Calculated properties

formula, space group, theory, mean atomic volume [Å3/atom], measured
Fe2Te, Cmcm, r2SCAN+rVV10, 19, -
tetragonal BaCuSn3, #107, PBE, 28, -
rhombohedral iron oxyhydroxide, #166, r2SCAN, 9, FeO2H (Cmc21): volume = 9.32 Å³/atom (diffraction)
tetragonal Mn3Rh4Ge, #139, r2SCAN, 14, -